DFT results

## orthorhombic CaHN (Ama2)
GGA-PBEsol results
average volume per atom: 10.7 Å³/atom

## orthorhombic vanadium boride (V$_{3}$B$_{4}$) (Immm), +2% strain applied along the [100] axis
HISS results
average volume per atom: 8.3 Å³/atom
measured: unstrained V3B4 (Immm): volume 8.52 Å³/atom (diffraction)

## SmIr2Si2 (I4/mmm)
HSEsol results
average volume per atom: 16.8 Å³/atom

## cubic CdSiF$_{6}$ (Fm-3m)
GGA-PBEsol results
average volume per atom: 14.9 Å³/atom

## tetragonal Ca-Ni compound Ca$_{2}$Ni (I4/mcm)
PET-OMat-S (machine-learned potential) results
average volume per atom: 25.7 Å³/atom

## monoclinic KGaGeSe$_{2}$S$_{2}$ (C2)
PET-OMAD-S+D3(BJ) (machine-learned potential) results
average volume per atom: 25.3 Å³/atom

## orthorhombic Nb-W compound Nb$_{3}$W$_{5}$ (Pmm2)
AM05 results
average volume per atom: 16.5 Å³/atom

## cubic Ta-Ir-Sn compound TaIrSn (F-43m)
GGA-PBEsol results
average volume per atom: 19.5 Å³/atom

## tetragonal Y-Ru-Pd compound Y$_{4}$Ru$_{3}$Pd (P4/mmm)
HSE results
average volume per atom: 19.8 Å³/atom

## Sc2Mn2Ni3Ru (Fmmm)
SevenNet-l3i5 (machine-learned potential) results
average volume per atom: 14.0 Å³/atom

## tetragonal gallium niobium oxide (GaNbO$_{4}$) (I-4m2)
AM05 results
average volume per atom: 12.4 Å³/atom
measured: GaNbO4 (C2): volume 12.59 Å³/atom (diffraction)

## tetragonal Ti$_{2}$SiC (P4/mmm)
MS-B86bl results
average volume per atom: 13.4 Å³/atom

## cubic magnesium mercury telluride (Mg$_{3}$HgTe$_{4}$) (P-43m)
r²SCAN+D3(BJ) results
average volume per atom: 33.5 Å³/atom

## monoclinic Rb$_{2}$LiAgThO$_{4}$ (Cm)
r²SCAN+D4 results
average volume per atom: 17.5 Å³/atom

## trigonal sodium lithium rhodium hydride (Na$_{2}$LiRhH$_{6}$) (P-3m1)
r²SCAN results
average volume per atom: 11.5 Å³/atom

## cubic TiC
LDA results
average volume per atom: 9.7 Å³/atom
measured: volume 10.13 Å³/atom (diffraction)

## WCrN (P4/nmm)
SCAN results
average volume per atom: 10.5 Å³/atom

## GaAl3P3As (Pm)
r²SCAN results
average volume per atom: 21.1 Å³/atom

## tetragonal cobalt aluminum silicide (Co$_{2}$AlSi) (P4/mmm)
r²SCAN results
average volume per atom: 10.8 Å³/atom

## MoPt2-type WPt$_{2}$
OFR2 results
average volume per atom: 15.0 Å³/atom

## triclinic Na$_{3}$LiH$_{4}$Te$_{4}$ (P1)
GGA-PBEsol results
average volume per atom: 27.8 Å³/atom

## monoclinic Pb$_{4}$SSe$_{2}$Te (P2/m)
GGA-PBEsol results
average volume per atom: 29.0 Å³/atom

## rhombohedral Ir-Pt-Rh compound IrPt$_{3}$Rh$_{4}$ (R-3m), 1.5 GPa
optB88-vdW results
average volume per atom: 14.7 Å³/atom

## orthorhombic PtGe
r²SCAN results
average volume per atom: 16.4 Å³/atom
measured: volume 16.14 Å³/atom (diffraction)